Formula; Space group; Case; measured; Theory; Remark; Result
W2Ru2CuAl3; P4mm; -; -; r2SCAN; -; mean density of states in a window of roughly ±0.2 eV centred on E_F 0.619 states/eV per atom
TaZrCrRu; P4mm; on the lattice of TaNbCrRu; -; BEEF-vdW; -; "mean density of states in a window of roughly ±0.2 eV centred on E_F 0.659 states/eV per atom; average band velocity magnitude at E_F 4.158 10⁵ m/s; DOS spin polarization near E_F -18.81 %; maximum spin magnetic moment on a single atom 0.623 Bohr magnetons"
Ti3Mo2Rh; P4/mmm; -; -; r2SCAN; -; mean density of states in a window of roughly ±0.2 eV centred on E_F 0.998 states/eV per atom
D022 MoNi3; I4/mmm; -; -; rSCAN; -; "mean density of states in a window of roughly ±0.2 eV centred on E_F 0.721 states/eV per atom; average band velocity magnitude at E_F 3.234 10⁵ m/s"
MgZr3; I4/mmm; -; -; r2SCAN+D3(BJ); doubtful: the average over energy may be far from the value at the Fermi level itself, and can even change the other way; mean density of states in a window of roughly ±0.2 eV centred on E_F 0.749 states/eV per atom
SrSi2; R-3m; -; -; TPSS; -; mean density of states in a window of roughly ±0.2 eV centred on E_F 0.177 states/eV per atom
Cu3In; Pm-3m; on the lattice of Ag3In; -; r2SCAN; -; "mean density of states in a window of roughly ±0.2 eV centred on E_F 0.348 states/eV per atom; average band velocity magnitude at E_F 10.67 10⁵ m/s; Drude ħω_p (rms average over x, y and z) 8.043 eV; direction-averaged resistivity scaling figure of merit (ρ_0λ) 8.898 10⁻¹⁶ Ω m²"
ScZrMn4; F-43m; -; -; r2SCAN; doubtful: the cells may be in different spin or electronic states, so their differences needn't come from the stated change; "mean density of states in a window of roughly ±0.2 eV centred on E_F 1.041 states/eV per atom; DOS spin polarization near E_F -69.56 %; G_H 57.19 GPa; VRH-averaged elastic modulus E 138.9 GPa; second-order elastic constant C11 147.4 GPa; second-order elastic constant C12 47.68 GPa"
NbO; R-3m; -; -; rev-vdW-DF2; -; "mean density of states in a window of roughly ±0.2 eV centred on E_F 0.459 states/eV per atom; average band velocity magnitude at E_F 7.320 10⁵ m/s"
InSnBi; F-43m; -; -; OFR2; -; "mean density of states in a window of roughly ±0.2 eV centred on E_F 0.668 states/eV per atom; average band velocity magnitude at E_F 8.984 10⁵ m/s"
Pt6InSi; P4/mmm; -; -; HSE06; -; "mean density of states in a window of roughly ±0.2 eV centred on E_F 0.380 states/eV per atom; G_H 62.62 GPa; VRH-averaged elastic modulus E 172.6 GPa; second-order elastic constant C11 286.6 GPa; second-order elastic constant C12 221.6 GPa; second-order elastic constant C13 198.6 GPa"
TiMn2Ga; Fm-3m; +2.4% biaxial strain in the (001) plane, other dimensions held; -; r2SCAN+rVV10; doubtful; "mean density of states in a window of roughly ±0.2 eV centred on E_F 0.707 states/eV per atom; average band velocity magnitude at E_F 4.157 10⁵ m/s; DOS spin polarization near E_F -30.75 %; maximum spin magnetic moment on a single atom 3.370 Bohr magnetons; total energy per atom referenced to zero strain 9.567 meV/atom; average in-plane stress (tensile positive) 4.356 GPa"
SrAgSi; P6_3/mmc; on the lattice of SrCuSi; -; r2SCAN-L; doubtful: the average over energy may be far from the value at the Fermi level itself, and can even change the other way; mean density of states in a window of roughly ±0.2 eV centred on E_F 0.510 states/eV per atom
Sn5C4Ge; Cm; -; -; PBEsol; -; mean density of states in a window of roughly ±0.2 eV centred on E_F 0.097 states/eV per atom
NiPdZn5; P4/mmm; -; -; LDA; -; mean density of states in a window of roughly ±0.2 eV centred on E_F 0.387 states/eV per atom
RuPt; Pmma; -; -; HSEsol; -; "mean density of states in a window of roughly ±0.2 eV centred on E_F 0.996 states/eV per atom; average band velocity magnitude at E_F 3.885 10⁵ m/s"
ScGe2; Cmcm; +2% biaxial strain in the (001) plane, other dimensions held; -; HSE06; -; "mean density of states in a window of roughly ±0.2 eV centred on E_F 0.372 states/eV per atom; total energy per atom referenced to zero strain 8.604 meV/atom; average in-plane stress (tensile positive) 3.612 GPa"
NbMo2; Cmme; -; -; r2SCAN; -; "mean density of states in a window of roughly ±0.2 eV centred on E_F 0.558 states/eV per atom; Drude ħω_p (rms average over x, y and z) 6.870 eV; direction-averaged resistivity scaling figure of merit (ρ_0λ) 8.407 10⁻¹⁶ Ω m²"
WNi2; Immm; +1% biaxial strain in the (001) plane; -; OFR2; -; "mean density of states in a window of roughly ±0.2 eV centred on E_F 0.607 states/eV per atom; average band velocity magnitude at E_F 4.183 10⁵ m/s"
Hg4SiGe3; R3m; -; -; AM05+SOC; -; mean density of states in a window of roughly ±0.2 eV centred on E_F 0.434 states/eV per atom
MgAgCu2; I4/mmm; -; -; HSE06; -; "mean density of states in a window of roughly ±0.2 eV centred on E_F 0.246 states/eV per atom; average band velocity magnitude at E_F 14.26 10⁵ m/s"
TiHfCAs; P-6m2; -; -; PBEsol; -; "mean density of states in a window of roughly ±0.2 eV centred on E_F 0.594 states/eV per atom; G_H 83.22 GPa; VRH-averaged elastic modulus E 216.0 GPa; second-order elastic constant C11 234.8 GPa; second-order elastic constant C12 143.5 GPa; second-order elastic constant C13 137.3 GPa"
ZrTaN; P4/nmm; -; -; LDA; -; mean density of states in a window of roughly ±0.2 eV centred on E_F 0.456 states/eV per atom
AuGeSiP3; Cm; -; -; LDA; -; mean density of states in a window of roughly ±0.2 eV centred on E_F 0.121 states/eV per atom
TiMoCN; P-3m1; -; -; optB88-vdW; -; mean density of states in a window of roughly ±0.2 eV centred on E_F 0.592 states/eV per atom
Pt; -; +3% uniaxial strain along [001]; unstrained Pt (Fm-3m): plasma energy = 5.15 eV (Drude fit by eye to infrared optical constants), plasma energy = 5.1 eV; SCAN; -; "mean density of states in a window of roughly ±0.2 eV centred on E_F 1.609 states/eV per atom; average band velocity magnitude at E_F 4.666 10⁵ m/s; Drude ħω_p (rms average over x, y and z) 9.248 eV; Drude plasma frequency for light polarized in the basal plane 9.271 eV; ω_p ∥ c 9.201 eV; direction-averaged resistivity scaling figure of merit (ρ_0λ) 3.593 10⁻¹⁶ Ω m²"
CaAg2In; Fm-3m; -; -; AM05; -; mean density of states in a window of roughly ±0.2 eV centred on E_F 0.426 states/eV per atom
Zn2ZrTi; P4mm; on the lattice of Mg2ZrTi; -; HSE06; -; "mean density of states in a window of roughly ±0.2 eV centred on E_F 0.501 states/eV per atom; average band velocity magnitude at E_F 4.755 10⁵ m/s"
Cu2CdSnS2Te2; Fmm2; -; -; PBEsol; -; "mean density of states in a window of roughly ±0.2 eV centred on E_F 0.086 states/eV per atom; G_H 20.81 GPa; VRH-averaged elastic modulus E 56.00 GPa; Hill-averaged Poisson ratio 0.345; polycrystalline longitudinal elastic wave velocity v_l 3.942 km/s; transverse sound velocity v_t of the polycrystalline aggregate 1.915 km/s"
LiAg2Si; Fm-3m; on the lattice of LiCu2Si; -; HSE06; -; "mean density of states in a window of roughly ±0.2 eV centred on E_F 0.168 states/eV per atom; average band velocity magnitude at E_F 14.44 10⁵ m/s"
Ca2Au; Cmce; -0.5% uniaxial strain along [100]; -; HISS; -; mean density of states in a window of roughly ±0.2 eV centred on E_F 0.594 states/eV per atom
gamma′-TaCo3; -; -; -; HSE12; -; "mean density of states in a window of roughly ±0.2 eV centred on E_F 0.290 states/eV per atom; average band velocity magnitude at E_F 4.820 10⁵ m/s"